Sn2GeSiS8 (space group #35)
functional: DFT (LDA)
heat of formation: -0.3 eV per atom

WS2 (space group #164)
functional: PBE+D3(BJ)
volume per atom: 17 A^3/atom
experiment: WS2 (R3m): volume = 17.74 Å³/atom (diffraction)

SiGe3 (space group #115), (001) biaxial strain, ε = +3.6%
functional: DFT (LDA)
wavenumber of the lowest-lying optical phonon at the Brillouin zone centre (negative if imaginary): 91.31 cm^-1

NbPt3S6Se2 (space group P2/m)
functional: optB88-vdW
volume per atom: 20 A^3/atom

Sr2HfZrO6 (space group #123)
functional: LAK
remark: doubtful
hole eff. mass (directional harmonic avg.): 1.272 m_e

NbPBr (space group #156), at the lattice parameters of NbAsBr
functional: rev-vdW-DF2
theoretical VBM–CBM gap: 0.0 eV

Y2Cr12Sb7 (space group P3)
functional: DFT-PBE
magnetic moment: 0.0 μ_B/atom

ZnCd5Te6 (space group #157)
functional: WC
volume per atom: 33 A^3/atom

tetragonal NaTaO3 (space group P4/mbm)
functional: DFT-PBEsol
elastic tensor component C44: 87.84 GPa
Poisson's ratio (Voigt–Reuss–Hill average): 0.185
aggregate compressional wave velocity V_P: 6.522 km s⁻¹
transverse sound velocity v_t of the polycrystalline aggregate: 4.054 km s⁻¹
Θ_D (elastic): 582.1 K

PbZrO2Se (space group #99), (100) biaxial strain, ε = -2%
functional: DFT (LDA)
hole eff. mass (directional harmonic avg.): 0.448 m_e
elastic strain energy: 7.912 meV per atom
mean in-plane stress σ_∥ (positive = tensile): -3.321 GPa

TiWC (space group P3m1)
functional: PET-OMat-S (machine-learned potential)
remark: without LO-TO splitting
maximum zone-center phonon frequency (no LO-TO splitting): 669 cm^-1

AgPt2YO4 (space group #139)
functional: MACE-MPA-0 (machine-learned potential)
elastic tensor component C44: 19.16 GPa
Poisson's ratio (Voigt–Reuss–Hill average): 0.385

L10 AuCu
functional: DFT-PBE
product of resistivity and electron mean free path, averaged over directions: 8.603 10⁻¹⁶ Ω m²
resistivity–mean free path product in the basal plane: 8.362 10⁻¹⁶ Ω m²
out-of-plane (c-axis) ρλ product: 9.129 10⁻¹⁶ Ω m²
Poisson's ratio (Voigt–Reuss–Hill average): 0.383
aggregate compressional wave velocity V_P: 3.617 km s⁻¹
transverse sound velocity v_t of the polycrystalline aggregate: 1.575 km s⁻¹

Sr2CoMnO5 (space group P4/mmm)
functional: DFT-PBE
heat of formation: -2.0 eV per atom

FeSb (space group #194), ferromagnetic configuration
functional: DFT-PBE
magnetic moment: 0.6 μ_B/atom

Ru3Al (space group #225)
functional: DFT (LDA)
volume per atom: 13 A^3/atom

SbP, 2D sheet
functional: DFT-PBEsol
heat of formation: 0.2 eV per atom

wurtzite LiI
functional: DFT-PBE
volume per atom: 33 A^3/atom
experiment: LiI (Fm-3m): volume = 27.00 Å³/atom (diffraction)

KAgBr2 (space group P-3m1)
functional: DFT-r2SCAN
volume per atom: 29 A^3/atom

In3Na5O4 (space group #8)
functional: DFT-r2SCAN
remark: doubtful: it includes the strain energy of another functional's geometry
heat of formation: -1.0 eV per atom

LaO (space group #225), at the lattice parameters of NdO
functional: rSCAN
average DOS within approximately ±0.2 eV of the Fermi level: 0.453 states/eV per atom
average Fermi velocity: 7.632 10⁵ m/s

columbite-type SnO2
functional: DFT-PBEsol
polycrystalline shear modulus in the Voigt-Reuss-Hill approximation: 81.57 GPa
VRH Young's modulus: 213.1 GPa
Poisson's ratio (Voigt–Reuss–Hill average): 0.306
aggregate compressional wave velocity V_P: 6.461 km s⁻¹
transverse sound velocity v_t of the polycrystalline aggregate: 3.416 km s⁻¹
experiment: SnO2 (P42/mnm): shear modulus = 101.7 GPa, Young's modulus = 263 GPa (298 K), Poisson's ratio = 0.29 (single crystal, Voigt-Reuss-Hill average of ultrasonic elastic constants), transverse speed of sound = 3.81 km/s; SnO2 (cassiterite, P42/mnm): longitudinal speed of sound = 6.95 km/s

BaPdS2 (space group #74), at the lattice parameters of PbPdS2
functional: DFT-r2SCAN
mean nearest-neighbor separation: 2.511 Å
average nearest-neighbor distance at the 4-coordinate Ba site: 3.021 Å

Li2MgPb (space group #225), at the lattice parameters of Li2CdPb
functional: DFT-PBEsol
elastic tensor component C44: 41.20 GPa
Poisson's ratio (Voigt–Reuss–Hill average): 0.243

HfSSe (space group #156)
functional: MACE-MPA-0+D3(BJ) (machine-learned potential)
bulk modulus K: 36 GPa

Ba2ZrTiO6 (space group Fm-3m)
functional: rev-vdW-DF2
average electron effective mass: 0.58 m_e

Si3Ge2Sn (space group P3m1), +1% biaxial strain in the (0001) plane
functional: WC
volume per atom: 23 A^3/atom

Ti2CoCu (space group P4/mmm), +2% biaxial strain in the (100) plane
functional: DFT-PBE
theoretical VBM–CBM gap: 0.0 eV

Ti4Al2CN (space group P-3m1), at 10 GPa
functional: DFT-PBEsol
volume strain ε_V: -5.578 %

ZnO (space group #216), (111) plane strained biaxially by -1.5%, remaining dimensions unchanged
functional: DFT-PBE
mean nearest-neighbor separation: 1.977 Å
shortest bond length from O to its first coordination sphere: 1.977 Å
largest O–ligand distance in the first coordination shell: 1.978 Å

Si7C (space group #215), (111) biaxial strain, ε = +1.6%
functional: DFT-PBEsol
average DOS within approximately ±0.2 eV of the Fermi level: 0.065 states/eV per atom
elastic strain energy: 6.759 meV per atom
mean in-plane stress σ_∥ (positive = tensile): 3.841 GPa

Pt3PdSi4 (space group #6), ε_[100] = +1.5%, uniaxial
functional: DFT-PBEsol
largest Pt–ligand distance in the first coordination shell: 2.913 Å
average strain perpendicular to the loading direction: -0.509 %